Compound; Symmetry; Functional; Average volume per atom [Å3/atom]; observed
ScI3Cl2; C2/m, No. 12; r2SCAN+rVV10; 32.6; -
Mn3As2; Amm2; r2SCAN meta-GGA; 17.4; -
CsC8; P6/mmm; r2SCAN meta-GGA; 14.3; -
LaRu2Si2; I4/mmm, No. 139; r2SCAN+rVV10; 17.7; -
MgPd6BSb; F-43m, No. 216; r2SCAN meta-GGA; 15.0; -
LuSF; P63/mmc; r2SCAN meta-GGA; 18.6; LuSF (R-3m): volume 18.72 Å³/atom (diffraction)
Li4WO5; Cm, No. 8; r2SCAN+U; 8.7; -
YRh3Si2; Cmmm, No. 65; r2SCAN+rVV10; 15.6; -
LiPdCu4; P4/mmm, No. 123; r2SCAN meta-GGA; 12.1; -
Sn2OS; P4/nmm, No. 129; r2SCAN+rVV10; 21.9; -
Bi2HgSe2Cl4; C2/m, No. 12; r2SCAN meta-GGA; 29.4; -
Rb3Au7; Cmmm, No. 65; r2SCAN meta-GGA; 27.6; volume 26.89 Å³/atom (diffraction)
HgCdS2; Pmn2_1, No. 31; r2SCAN+rVV10; 24.6; -
K2BeSe2; Ibam, No. 72; r2SCAN+rVV10; 26.2; -
Rb3BN2; C2/c, No. 15; r2SCAN meta-GGA; 21.6; -
MgAl2P2; P6_3/mmc, No. 194; r2SCAN+rVV10; 19.3; -